According to vdW-DF-cx, a Rb-on-Ba substitution (Rb_Ba) in monoclinic BaSbSe2F (P21/c) (substitution level 1/8) has a theoretical largest energy gap near the Fermi level of 1.156 eV and a theoretical HOMO-LUMO gap of 0.000 eV.
At the hybrid DFT (HSE06) level, a Mg-on-Hg substitution (Mg_Hg) in trigonal ordered Cd0.5Hg0.5Te (P3m1) (substitution level 1/9) shows a theoretical largest energy gap near the Fermi level of 0.852 eV and a theoretical HOMO-LUMO gap of 0.852 eV.
According to DD-PBE0, a Re-on-vanadium substitution (Re_V) in α-zinc orthovanadate (substitution level 1/4) (remark: doubtful) has a theoretical largest energy gap near the Fermi level of 2.380 eV. As measured, undoped Zn3V2O8 (Cmce) has a band gap of 2.96 eV (powder, UV-vis absorption edge with integrating sphere).
At the ωB97X level, K2B2Se7 (P-1) shows a theoretical largest energy gap near the Fermi level of 7.504 eV and a theoretical HOMO-LUMO gap of 7.504 eV.
According to DFT (r2SCAN), rhombohedral ordered AlP0.5Sb0.5 (R3m) has a theoretical largest energy gap near the Fermi level of 0.713 eV and a theoretical HOMO-LUMO gap of 0.713 eV.
At the hybrid DFT (HSE06) level, a Pt-on-Mg substitution (Pt_Mg) (site 2 of 2) in trigonal magnesium orthosilicate (P-3m1) (12.5% Pt doping) shows a theoretical largest energy gap near the Fermi level of 2.896 eV, a theoretical HOMO-LUMO gap of 2.896 eV, a M_tot per cell of 2 μB and a highest spin magnetic moment among all atomic sites of 1.342 μB. When undoped Mg2SiO4 (forsterite, Pnma) is measured, the band gap is 8.7 eV (300 K, normal-incidence specular reflectance).
According to r²SCAN+D3(BJ), Zr substituting for Sc in ScIn2GaN4 (Cm) (1 in 4) has a theoretical largest energy gap near the Fermi level of 1.440 eV and a theoretical HOMO-LUMO gap of 0.000 eV.
At the LAK level, a Sb-on-Ge substitution (Sb_Ge) (next to 4 Ge) in trigonal GeSi2 (P-3m1) (substitution level 1/16) shows a theoretical largest energy gap near the Fermi level of 0.764 eV and a theoretical HOMO-LUMO gap of 0.000 eV.
At the optB86b-vdW level, a neutral N-site vacancy (V_N) (site 2 of 6) in orthorhombic YSc4AlN6 (Pmm2) (simulation box of 48 atoms) shows a theoretical largest energy gap near the Fermi level of 0.447 eV and a theoretical HOMO-LUMO gap of 0.000 eV.
According to r²SCAN+D3(BJ)-ATM, a P-on-S substitution (P_S) (site 3 of 5) in trigonal Zr2Sn3S5Se5 (P3m1) (substitution level 1/15) has a theoretical largest energy gap near the Fermi level of 0.708 eV and a theoretical HOMO-LUMO gap of 0.000 eV.
At the r²SCAN+rVV10 level, a Sb-on-Bi substitution (Sb_Bi) (site 2 of 2) in trigonal GeBi4Te7 (P-3m1) (substitution level 1/12) shows a theoretical largest energy gap near the Fermi level of 0.696 eV and a theoretical HOMO-LUMO gap of 0.696 eV. As measured, undoped GeBi4Te7 (P-3m1) has a band gap of 0.21 eV (powder, temperature dependence of resistivity in the intrinsic region).
According to hybrid DFT (HSE06), neutral F at an interstitial site (F_i) in trigonal LaNiO6At (P312) (simulation box of 27 atoms) (remark: doubtful) has a theoretical largest energy gap near the Fermi level of 1.086 eV.
At the HISS level, a neutral I-on-Br antisite defect (I_Br) in tetragonal Cs2PdI2Br4 (I4/mmm) (simulation box of 36 atoms) shows a theoretical largest energy gap near the Fermi level of 1.668 eV and a theoretical HOMO-LUMO gap of 1.668 eV.
At the HSE06+D3(BJ) level, Ga4TeS3 (Cm) shows a theoretical largest energy gap near the Fermi level of 1.914 eV and a theoretical HOMO-LUMO gap of 1.914 eV.
According to hybrid DFT (HSE06), galena (lead(II) sulfide) has a theoretical largest energy gap near the Fermi level of 0.754 eV and a theoretical HOMO-LUMO gap of 0.754 eV. Experiment gives it a band gap of 0.4 eV (298 K).
According to hybrid DFT (HSE06), a Pd-on-Si substitution (Pd_Si) in cubic bismuth orthosilicate (I-43d) (substitution level 1/6) has a theoretical largest energy gap near the Fermi level of 1.581 eV, a theoretical HOMO-LUMO gap of 1.508 eV, a M_tot per cell of 2 μB and a highest spin magnetic moment among all atomic sites of 0.736 μB. Measurements on undoped Bi4Si3O12 (I-43d) find an optical gap of 4.35 eV (single crystal, transmission cut-off wavelength).
At the optB86b-vdW level, triclinic Ga5Al2As5Sb2 (P1) shows a theoretical largest energy gap near the Fermi level of 0.459 eV and a theoretical HOMO-LUMO gap of 0.459 eV.
At the B3LYP level, monoclinic ordered ZnS0.5Te0.5 (Cm) shows a theoretical largest energy gap near the Fermi level of 1.484 eV and a theoretical HOMO-LUMO gap of 1.484 eV. Experimentally, ZnS0.5Te0.5 (alloy) has a band gap of 2.36 eV.
According to hybrid DFT (HSE06), a neutral B-on-S antisite defect (B_S) (site 3 of 5) in triclinic Sr2B2S5 (P1) (simulation box of 36 atoms) has a theoretical largest energy gap near the Fermi level of 1.556 eV, a theoretical HOMO-LUMO gap of 1.556 eV, a M_tot per cell of 1 μB and a highest spin magnetic moment among all atomic sites of 0.128 μB.
At the DD-r²SCANH level, SrMg2F6 (P-31m) shows a theoretical largest energy gap near the Fermi level of 13.15 eV and a theoretical HOMO-LUMO gap of 13.15 eV.
According to DD-RSH-CAM, orthorhombic ordered Cd0.375Zn0.625Te (Pmm2) has a theoretical largest energy gap near the Fermi level of 2.215 eV and a theoretical HOMO-LUMO gap of 2.215 eV.
According to DD-r²SCANH, a neutral As-site vacancy (V_As) (site 3 of 4) in rhombohedral Ga2AlAs3 (R3) (simulation box of 48 atoms) (remark: doubtful) has a theoretical largest energy gap near the Fermi level of 0.918 eV and a M_tot per cell of 1 μB.
According to HISS, a Ga-on-Cu substitution (Ga_Cu) in orthorhombic copper zinc silicon sulfide (substitution level 1/8) has a theoretical largest energy gap near the Fermi level of 2.469 eV and a theoretical HOMO-LUMO gap of 2.469 eV. Experimentally, undoped Cu2ZnSiS4 (orthorhombic, wurtzite-derived, Pmn21) has a band gap of 2.94 eV.
According to r²SCAN+rVV10, tetragonal ordered Ag2S0.5Se0.5 (P4mm) has a theoretical largest energy gap near the Fermi level of 0.435 eV and a theoretical HOMO-LUMO gap of 0.435 eV.
According to hybrid DFT (HSE06), a W-on-Zr substitution (W_Zr) in cubic perovskite BZO (substitution level 1/8) has a theoretical largest energy gap near the Fermi level of 2.857 eV, a theoretical HOMO-LUMO gap of 0.629 eV, a M_tot per cell of 2 μB and a highest spin magnetic moment among all atomic sites of 1.424 μB. Measurements on BaZrO3 (Pm-3m) find an optical gap of 4.76 eV (assuming an indirect gap, at an unstated temperature, from a Tauc plot of transmission, on a single crystal).
According to DD-RSH-CAM, a Cd-on-Hg substitution (Cd_Hg) in monoclinic MgHgZnTe3 (Cm) (substitution level 1/6) has a theoretical largest energy gap near the Fermi level of 1.972 eV and a theoretical HOMO-LUMO gap of 1.972 eV.
At the GW (G0W0@r²SCAN) level, a neutral Li-site vacancy (V_Li) (site 5 of 5) in monoclinic Li8TeSe3O16 (P2) (simulation box of 28 atoms) (remark: doubtful: the cell, or its vacuum, may be too small for this result) shows a theoretical largest energy gap near the Fermi level of 3.715 eV and a theoretical HOMO-LUMO gap of 3.715 eV.
At the MS2 level, a neutral P-site vacancy (V_P) in triclinic Cs2Al2P2O9 (P-1) (simulation box of 45 atoms) shows a theoretical largest energy gap near the Fermi level of 2.949 eV and a theoretical HOMO-LUMO gap of 1.522 eV.
At the hybrid DFT (HSE06) level, a Cd-on-Al substitution (Cd_Al) (site 4 of 5) in monoclinic GaAl5P3Sb3 (Pm) (substitution level 1/20) shows a theoretical largest energy gap near the Fermi level of 0.926 eV and a theoretical HOMO-LUMO gap of 0.000 eV.
At the DFT (r2SCAN) level, a neutral Te vacancy (site 6 of 6) in HgZnTe2 (P1) (24-atom cell) shows a theoretical largest energy gap near the Fermi level of 1.086 eV and a theoretical HOMO-LUMO gap of 1.086 eV.
According to vdW-DF3-opt1, a neutral Ga-site vacancy (V_Ga) in rhombohedral GaGeSe (R-3m) (simulation box of 24 atoms) has a theoretical largest energy gap near the Fermi level of 0.273 eV and a theoretical HOMO-LUMO gap of 0.000 eV.
At the hybrid DFT (HSE06) level, a Ru-on-Zn substitution (Ru_Zn) in monoclinic Ba2ZnO3 (C2/c) (substitution level 1/4) shows a theoretical largest energy gap near the Fermi level of 1.930 eV and a theoretical HOMO-LUMO gap of 1.930 eV.